Calculated properties

cubic Cd2Zr [Fd-3m]; PET-OMat-S (machine-learned potential); volume: 21.7 Å³ per atom
HfSnO4 [P21/c], +3% uniaxial strain along [001]; DFT (PBEsol); volume: 12.4 Å³ per atom
tetragonal RuTa [P4/mmm]; PET-OMat-S (machine-learned potential); volume: 16.0 Å³ per atom [experimental value: volume = 15.79 Å³/atom (diffraction)]
Fe [Fm-3m]; DFT (PBEsol) (remark: doubtful); volume: 9.8 Å³ per atom [experimental value: Fe (Im-3m): volume = 11.70 Å³/atom (8 K, diffraction)]
trigonal Cr2NiO3 [P-3m1]; DFT (r2SCAN); volume: 9.7 Å³ per atom
MgCd2S2Se [P3m1], at 2 GPa; DFT (PBE); volume: 25.4 Å³ per atom
orthorhombic Mg2Se3TeZn2 [Fmm2], +1.5% biaxial strain in the (001) plane; SevenNet-0 (machine-learned potential); volume: 27.0 Å³ per atom
hexagonal SSeTi [P-6m2]; GFN1-xTB (tight binding) (remark: doubtful: it relaxed to a cell whose proportions differ from the given one's by over 8%); volume: 18.0 Å³ per atom
β-GaSe [P63/mmc]; PBEsol+D3(BJ); volume: 23.1 Å³ per atom [experimental value: volume = 24.13 Å³/atom (diffraction)]
monoclinic NbO8TaY2 [P2], +1.5% uniaxial strain along [010]; SevenNet-0 (machine-learned potential); volume: 12.8 Å³ per atom
monoclinic Pb7SSe3Te3 [Cm]; DFT (PBEsol); volume: 30.2 Å³ per atom
CuPt-ordered AsIn2Sb [R3m], -1.6% biaxial strain in the (11-20) plane; DFT (PBEsol); volume: 30.8 Å³ per atom
orthorhombic B2FeNi [Pmc2_1], -0.75% uniaxial strain along [100]; DFT (PBE); volume: 7.9 Å³ per atom
monoclinic YNbO4 (yttrium niobate) [P2/c]; WC; volume: 12.1 Å³ per atom [experimental value: YNbO4 (C2/c): volume = 12.22 Å³/atom (diffraction)]
tetragonal Ba2BiO6Ta [P4/mmm], at 6 GPa; DFT (PBE); volume: 15.6 Å³ per atom
cubic AuSe (gold monoselenide) [Fm-3m]; PBE+D4; volume: 20.0 Å³ per atom [experimental value: AuSe (C2/m): volume = 23.11 Å³/atom (diffraction)]
tetragonal As2In5P3 [I-4m2]; DFT (PBEsol); volume: 26.5 Å³ per atom
rhombohedral Bi2MgO6Ti [R3]; PET-OMat-S (machine-learned potential); volume: 13.0 Å³ per atom
CoNiAl2 [P4/mmm], -1.2% biaxial strain in the (100) plane; DFT (PBEsol); volume: 11.4 Å³ per atom
rhombohedral SSeZn2 [R3m]; Stillinger-Weber (force field); volume: 21.4 Å³ per atom
monoclinic Cu2Te (copper(I) telluride) [C2/c]; PET-OMAD-S (machine-learned potential); volume: 23.5 Å³ per atom
zincblende indium phosphide, -0.5% biaxial strain in the (001) plane; PBE+D3; volume: 26.1 Å³ per atom [experimental value: unstrained InP (F-43m): volume = 25.27 Å³/atom (diffraction)]
monoclinic GeRu2Si [P2_1], +1.5% uniaxial strain along [010]; PET-OMat-S (machine-learned potential); volume: 14.0 Å³ per atom
monoclinic GeO7Sc2Si [Cm], +1.6% biaxial strain in the (001) plane; r2SCAN+rVV10; volume: 12.1 Å³ per atom